With r²SCAN, we obtain for a rhombohedral V4Cr(10-11) slab (space group R-3m) (film thickness 6.9 Å) a density of states within about 0.2 eV of the Fermi energy of 1.229 states/eV per atom. Calculations on a neutral Ni-on-Co antisite (next to 6 Co, 1 Mo, 2 Ni and 3 Ti) in Ti2MoCo6Ni3 (space group R3m) (36-atom cell, from the pure elements) with r²SCAN (remark: doubtful: it includes the strain energy of another functional's geometry) yield a ΔE_f of -1.6 eV. Calculations on a neutral vacancy on the Cu sublattice in cubic MgCu6O8 (space group Fm-3m) (supercell size: 30 atoms) with r²SCAN yield an average outward displacement of the defect's nearest neighbors of 0.183 angstrom and a maximum host-atom displacement Δr_max of 0.183 angstrom. With r2SCAN+rVV10, we obtain for a neutral vacancy on the W sublattice (site 3 of 4) in trigonal W2Se3Te (space group P3m1) (36-atom cell, chemical potentials of the pure elements) a ΔE_f of 3.5 eV. Calculations on a tetragonal Cs2MgI4(100) slab (space group I4/mmm) (film thickness 8.7 Å) with HSE03 yield a calculated energy band gap of 3.1 eV. Calculations on an orthorhombic Ta4Ga2C(100) slab (space group Pbam) (film thickness 3.6 Å) with HSE06 (remark: doubtful: it includes the strain energy of another functional's geometry) yield a surface formation energy of 2.5 J m-2. Calculations on epsilon-molybdenum(VI) oxide with N12-SX yield a calculated widest band gap in the vicinity of the Fermi level of 3.472 eV and a calculated electronic gap between occupied and empty levels of 3.472 eV. Experiment gives MoO3 (orthorhombic alpha-MoO3, Pnma) a band gap of 3.2 eV. Calculations on a neutral vacancy on the Al sublattice (site 1 of 3) in rhombohedral Sr2CaAl9 (space group R-3m) (48-atom cell, chemical potentials of the pure elements) with MS-B86bl (remark: doubtful: it includes the strain energy of another functional's geometry) yield a ΔE_f of 1.0 eV. With SevenNet-l3i5+D3(BJ) (machine-learned potential), we obtain for a neutral K vacancy (9-fold site) in K7NbAs4 (space group Pmn21) (24-atom cell, from the pure elements) a ΔE_f of 0.9 eV. With r²SCAN, we obtain for tetragonal La2Pd4As3P (space group P-4m2) a density of states within about 0.4 eV of the Fermi energy of 0.356 states/eV per atom. With r2SCAN+SOC, we obtain for a Re substitutional on Mo in trigonal molybdenum mononitride (space group P3m1) (1-in-18 replacement) a density of states within about 0.4 eV of the Fermi energy of 0.538 states/eV per atom. Calculations on an orthorhombic Ag2TlAsS4(010) slab (space group I222) (film thickness 10.2 Å) with WC yield a calculated lowest direct bandgap of 1.265 eV. Calculations on neutral interstitial Ge in monoclinic SnGe8C (space group Cm) (30-atom cell, chemical potentials of the pure elements) with HSE06 (remark: doubtful: it includes the strain energy of another functional's geometry) yield a ΔE_f of -0.5 eV. Calculations on a Na substitutional on Ag in tetragonal AgAuGa2Se4 (space group I-4) (1-in-5 replacement) with HSE06 (remark: doubtful: it includes the strain energy of another functional's geometry) yield a substitution energy of -1.5 eV. With HSE06, we obtain for a tetragonal SrIrGe3(100) slab (space group I4mm) (film thickness 11.1 Å) a density of states within about 0.2 eV of the Fermi energy of 0.329 states/eV per atom. Calculations on the (001) surface of NbW6Mo5 (space group Immm) (6.7 Å film) with GGA-PBEsol yield a density of states within about 0.2 eV of the Fermi energy of 0.960 states/eV per atom. With SevenNet-0 (machine-learned potential), we obtain for a Sr substitutional on Ti in δ′-dititanium nitride (space group I4_1/amd) (1-in-20 replacement) a substitution energy of 3.6 eV. Calculations on an Ir substitutional on Mg in wurtzite-stannite MgCu2SiS4 (1-in-4 replacement) with optB86b-vdW yield a total magnetic moment per cell of 0.998 μB and a largest local magnetic moment (spin contribution) of 0.525 μB. Calculations on a Zr substitutional on Ti (site 2 of 3) in triclinic sodium hexatitanate (space group P-1) (1-in-12 replacement) with HSE06 yield a calculated widest band gap in the vicinity of the Fermi level of 4.639 eV and a calculated electronic gap between occupied and empty levels of 4.639 eV. Measurements on undoped Na2Ti6O13 (C2/m) find a band gap of 3.5 eV (powder). With HSE06, we obtain for neutral interstitial Cu in orthorhombic CuSnAsS4 (space group Imma) (supercell size: 28 atoms) a calculated electronic gap between occupied and empty levels of 0.000 eV. Calculations on a (010)-oriented film of Nb3WMo2 (film thickness ca. 8 Å, Miller indices {100} in the underlying tetragonal lattice, Cu substitution at the outermost Mo positions) with HSE06 yield a density of states within about 0.2 eV of the Fermi energy of 0.613 states/eV per atom. With r2SCAN+SOC, we obtain for the (100) surface of Pb2CdSSe2 (space group I4mm) (8.4 Å film) an E_vac − E_CBM of 4.0 eV. Calculations on CaNi2SiAs (space group I4mm) with TASK yield a density of states within about 0.4 eV of the Fermi energy of 0.566 states/eV per atom. With HSE06, we obtain for tetragonal K2NaNbSe4 (space group I-42m) a formation energy per atom of -1.2 eV atom⁻¹.